Calculated properties

(11-20) Hf3N2 surface [R3m, no. 160], t_film = 9.6 Å / PBE / WF: 3.54 eV
(100) ordered TlAl0.5In0.5Se2 surface [I-42m, no. 121], t_film = 12.0 Å / r²SCAN / electron affinity: 4.86 eV
(11-20) ZrHfCN surface [R3m, no. 160], t_film = 8.2 Å / r²SCAN / calculated band gap: 0.00 eV
AgAs2 [Pnnm], (001) surface, 11.3 Å film / PBEsol / WF: 4.25 eV
(0001) 4H-germanium surface, slab thickness 20.0 Å, H-passivated / PBE / distance between the slab's top and bottom atomic planes, not counting H: 17.37 Å / d_min (non-H atoms only): 2.480 Å
cadmium (Cd) [I4/mmm, no. 139] / r²SCAN / cell volume per atom: 22.2 Å³/atom [expt.: Cd (P63/mmc): volume = 21.59 Å³/atom (diffraction)]
Ti3NbN4 [P4/mmm], (110) surface, 6.5 Å film / PBE / mean density of states in a window of roughly ±0.2 eV centred on EF: 0.446 states/eV per atom
Nb4V2C3 [C2/m], (110) surface, 12.0 Å film / MACE-MPA-0 (machine-learned potential) / surface energy σ: 2.70 J/m²
(110) zinc-blende Si0.5Ge0.5 surface [F-43m, no. 216], slab thickness 21.8 Å, H-passivated / MACE-MPA-0 (machine-learned potential) / excess energy per unit surface area vs. the bulk and free H2 molecules: 0.155 J/m²
B2PN [P-4m2, no. 115] / PW91 (remark: doubtful: it includes the strain energy of another functional's geometry) / mixing enthalpy with respect to F-43m BN and F-43m BP: 519.1 meV atom⁻¹
ordered Mg0.5Zn0.5Se [P3m1, no. 156], point defect P_Se (site 2 of 6), on 1 of 18 sublattice sites / PBE0 (remark: doubtful) / total magnetization of the cell: 0.000 μ_B / largest on-site spin moment: 0.000 μ_B
arsenic selenide (As2Se3) [C2/m, no. 12] / PBE+D3(BJ) / ΔEf: -0.13 eV/atom [expt.: As2Se3 (phase not stated): formation enthalpy = -24.5 kcal/mol (298 K)]
SnSi2CGe2 [P3m1, no. 156], point defect Sb_Ge (next to 3 Si and 1 Sn), on 1 of 8 sublattice sites / LAK (remark: doubtful: it includes the strain energy of another functional's geometry) / substitution energy: 1.43 eV
Ga3As2Sb [P3m1], (11-20) surface, 4.1 Å film / PBEsol / electron affinity: 3.82 eV
(100) AlIn2N3 surface [Cmc21, no. 36], t_film = 10.3 Å / PBE / electron affinity: 4.37 eV
MoW2Ge6 [C222, no. 21] / PET-MAD-S 1.6 (machine-learned potential) / cell volume per atom: 14.9 Å³/atom
(10-10) dhcp palladium surface, t_film = 9.5 Å / rSCAN / calculated band gap: 0.00 eV [expt.: bulk Pd (phase not stated): band gap = 0 eV (a metal, no gap)]
chromium silicon telluride (CrSiTe3) [R-3, no. 148] / rev-vdW-DF2 / cell volume per atom: 27.4 Å³/atom
VTa2C3 [I4/mmm, no. 139] / PBEsol / mean density of states in a window of roughly ±0.2 eV centred on EF: 0.393 states/eV per atom / G_Hill: 222.2 GPa / E_VRH: 543.5 GPa / elastic modulus C11: 641.8 GPa / elastic modulus C12: 247.4 GPa / elastic modulus C13: 125.5 GPa
tin dioxide (SnO2) [P3221, no. 154], (0001)-oriented surface, t_film = 10.4 Å / HSE06 / ionization energy: 8.51 eV [expt.: SnO2 (P42/mnm): ionisation energy = 7.9 eV]
ordered Zr0.5Ti0.5Br1.5Cl1.5 [P31m, no. 157], point defect V_Cl^0, 24-atom cell, chemical potentials of the pure elements / SevenNet-l3i5 (machine-learned potential) (remark: doubtful: it includes the strain energy of another functional's geometry) / E_form: 2.99 eV
Sn2Rb2O3 [R-3m, no. 166], point defect V_Rb^0 (site 2 of 2), 28-site supercell / PBE (remark: doubtful: the moment doesn't fit the electron count, so bands are partly filled on this k-mesh) / total magnetization of the cell: 0.720 μ_B / largest on-site spin moment: 0.027 μ_B
Mg2CaAs2 [P-3m1, no. 164], point defect H_i^0, 30-atom cell, chemical potentials of the pure elements / PBE / E_form: 1.45 eV
rhombohedral Bi [R-3m], (11-20) surface, 6.9 Å film / PBE / ionization energy: 4.45 eV
(101) rutile germania surface, t_film = 7.3 Å / PBE / electron affinity: 4.84 eV
In2GaAs2Sb [P3m1] / r²SCAN / mean density of states in a window of roughly ±0.4 eV centred on EF: 0.066 states/eV per atom
SnPd2Li [Fm-3m, no. 225], point defect Sn_Li^0, 32-site supercell / vdW-DF-cx / mean density of states in a window of roughly ±0.4 eV centred on EF: 0.391 states/eV per atom
ZrHf2SeS5, point defect Hf_Zr^0 in a sheet, 36-site supercell / PBEsol / electron affinity: 5.22 eV
Ca4PSbO [I4mm, no. 107] / LDA / ΔEf: -1.91 eV/atom
HfTiV2O8 [P1] / PET-OMat-S (machine-learned potential) / bulk modulus K: 187 GPa
GeBi2Te4 [R3m], sheet, 1 layer / PBE (remark: doubtful) / ionization energy: 4.66 eV
ordered In0.25Ga0.75As0.5Sb0.5 [P3m1, no. 156], point defect V_Ga^0 (site 2 of 3), +1.6% biaxial strain in the (0001) plane, 32-atom supercell / PBE (remark: doubtful) / total magnetization of the cell: 0.933 μ_B